In the lab, Br4Si (P21/c) shows a volume of 33.91 Å³/atom (147 K, diffraction). With r²SCAN+rVV10, we obtain for Br4Si in I-42m an atomic volume of 33.1 Å3/atom.
With r²SCAN, we obtain for Al2O5Zr in Cmcm an atomic volume of 11.1 Å3/atom.
With LDA, we obtain for Sr2ZnTe2F2 in P-4m2 (+2.4% biaxial strain in the (100) plane) an atomic volume of 23.4 Å3/atom.
With PET-OMAD-S (machine-learned potential), we obtain for BaLi4N2 in I4_1/amd an atomic volume of 14.6 Å3/atom.
Calculations on NbNi5 in F-43m (at 2 GPa) with OFR2 yield an atomic volume of 11.4 Å3/atom.
With HSE06, we obtain for HfVPt2 in Imma an atomic volume of 16.4 Å3/atom.
With vdW-DF3-opt1, we obtain for Y2FeZnC in P4/mmm (+1.2% uniaxial strain along [110]) an atomic volume of 17.5 Å3/atom.
Calculations on ordered Sc0.25In0.5Ga0.25N in C2/m with r²SCAN yield an atomic volume of 11.5 Å3/atom.
Calculations on AlGa2Sb3 in Cmc2_1 with PET-OMat-S (machine-learned potential) yield an atomic volume of 30.1 Å3/atom.
With LDA, we obtain for TaNb5S6 in P-31m (+2% biaxial strain in the (0001) plane) an atomic volume of 15.4 Å3/atom.
With GGA-PBEsol, we obtain for F6GeLiNa in P312 an atomic volume of 12.2 Å3/atom.
Calculations on As3BeCdSbSn2 in Cm ((001) biaxial strain, ε = -1.2%) with GGA-PBEsol yield an atomic volume of 25.8 Å3/atom.
With PET-MAD-S 1.6 (machine-learned potential), we obtain for Rb5ClI4 in Immm an atomic volume of 47.5 Å3/atom.
With PET-OMat-S+D3(BJ) (machine-learned potential), we obtain for In3SbTe4Zn in P1 an atomic volume of 33.5 Å3/atom.
Experiment gives unstrained Pt3Ag (Pm-3m) a volume of 14.83 Å³/atom (diffraction). Calculations on L12 Pt3Ag in Pm-3m (-1.6% uniaxial strain along [001]) with PET-OMat-S (machine-learned potential) yield an atomic volume of 15.9 Å3/atom.
With HSE06, we obtain for CsN2V in Fd-3m an atomic volume of 17.7 Å3/atom.
With LDA, we obtain for FeGaPb in F-43m (remark: not the ground state) an atomic volume of 18.0 Å3/atom.
Calculations on AgAu3La in Imm2 with mBEEF yield an atomic volume of 21.4 Å3/atom.
Calculations on CrCu2O2 in P-3m1 with PBEsol+U (remark: not the ground state) yield an atomic volume of 11.1 Å3/atom.
With r²SCAN+D3(BJ), we obtain for CsKAg2O4 in C2 (-1% biaxial strain in the (001) plane) an atomic volume of 21.8 Å3/atom.
Calculations on Ag2FrRbTe2 in C2/m with HSEsol yield an atomic volume of 35.4 Å3/atom.
Calculations on CaMgScWO6 in Cm with r²SCAN+D3(BJ) yield an atomic volume of 11.5 Å3/atom.
With PET-OMat-S (machine-learned potential), we obtain for RbVOBrCl3 in P1 (remark: doubtful: it relaxed to a cell whose proportions differ from the given one's by over 8%) an atomic volume of 31.7 Å3/atom.
With LDA, we obtain for BaO6PbTi2 in P4mm an atomic volume of 12.0 Å3/atom.